Calculated properties

| crystal | symmetry | case | functional | remark | net moment [μB/atom] | lab value |
|---|---|---|---|---|---|---|
| MnP2SnS6 | C2 | sheet, 2 layers | LDA | - | 0.50 | - |
| CoFe₅ | Cmmm, orthorhombic | (010) slab, 6.0 Å film | r2SCAN | - | 2.65 | - |
| NbZrTiHfO₈ | P2, monoclinic | - | r2SCAN | - | 0.08 | - |
| Co₂Rh | Immm, orthorhombic | (010) slab, 7.2 Å film | LDA | - | 1.42 | - |
| Ni₂Pd₃Co | C2/m, monoclinic | (100) slab, 12.8 Å film | LDA | - | 0.72 | - |
| L12 Ni3Pt | Pm-3m | (111) surface, 6.2 Å film | PBEsol | - | 0.62 | - |
| L10 NiFe | P4/mmm | (101) surface, 10.1 Å film | PBE | - | 1.64 | - |
| L10 MnGa | P4/mmm | (101) surface, 13.1 Å film | PBEsol | - | 1.37 | - |
| CuNiCo | C2/m, monoclinic | - | LDA | - | 0.69 | - |
| NiCoFe | I4mm, tetragonal | (100) slab, 4.9 Å film | PBEsol | - | 1.68 | - |
| MnAlGe (manganese aluminum germanide) | - | (100)-oriented film, about 8 Å thick, with Cr for the outermost Mn | optB86b-vdW | - | 0.73 | - |
| CoFe₃B₂ | Fmm2, orthorhombic | (110) slab, 8.8 Å film | LDA | - | 1.00 | - |
| B2 FeCo | - | (110) slab, 6.0 Å film | PBEsol | - | 2.29 | - |
| B20 manganese silicide | P2₁3, cubic | (001) slab, 11.2 Å film | r2SCAN | - | 1.02 | - |
| VAlSe₂S₂ | Pm, monoclinic | - | LDA | - | 0.02 | - |
| NiCoBr₄ | C2/m, monoclinic | atomically thin sheet, 1 layer | LDA | - | 0.78 | - |
| GaRu₃ | P6₃/mmc, hexagonal | (0001) slab, 6.5 Å film | BLYP | - | 0.11 | - |
| AlCuCoMn | P4mm, tetragonal | (110) slab, 6.3 Å film | PBE | not the ground state | 1.16 | - |
| NiAs-type CrSb | P63/mmc | (11-20) surface, 8.0 Å film | PBE | - | 1.51 | - |
| K3RbNi2O4 | Amm2 | - | HSE06 | - | 0.40 | - |
| Cr₂Ti₃N₅ | C2/m, monoclinic | - | LDA | - | 0.39 | - |
| bcc elemental iron | Im-3m, cubic | - | LDA | - | 2.12 | saturation moment per atom = 2.219 μB (0 K) |
| CrPSe₄ | C2/m, monoclinic | atomically thin sheet, 2 layers | LDA | - | 0.49 | - |
| Zr2VCoH6 | Amm2 | (010) surface, 3.6 Å film | r2SCAN | - | 0.24 | - |
| PdMnGe | - | (10-10)-oriented film, about 10 Å thick | RPBE | - | 1.19 | - |
| VNbO₄ | I4₁md, tetragonal | (110) slab, 9.4 Å film | PBEsol | - | 0.33 | - |
| Heusler TiCo2Sn | Fm-3m | - | PBE | - | 0.50 | saturation moment per atom = 0.4925 μB (L2_1 Heusler, 5 K, SQUID magnetometry) |
| PtCoAl | I4mm | (100) surface, 5.5 Å film | LDA | - | 0.53 | - |
| AgCo | P-6m2, hexagonal | - | WC | - | 0.84 | - |
| CoF3 | R-3c | (10-10) surface, 4.4 Å film | PBE+U | not the ground state | 1.00 | - |
| VSe₂ (vanadium(IV) selenide) | P-3m1, trigonal | atomically thin sheet, 4 layers | PBE+D3(BJ) | not the ground state | 0.15 | - |
| MnSb₄ | P-1, triclinic | - | r2SCAN | - | 0.56 | - |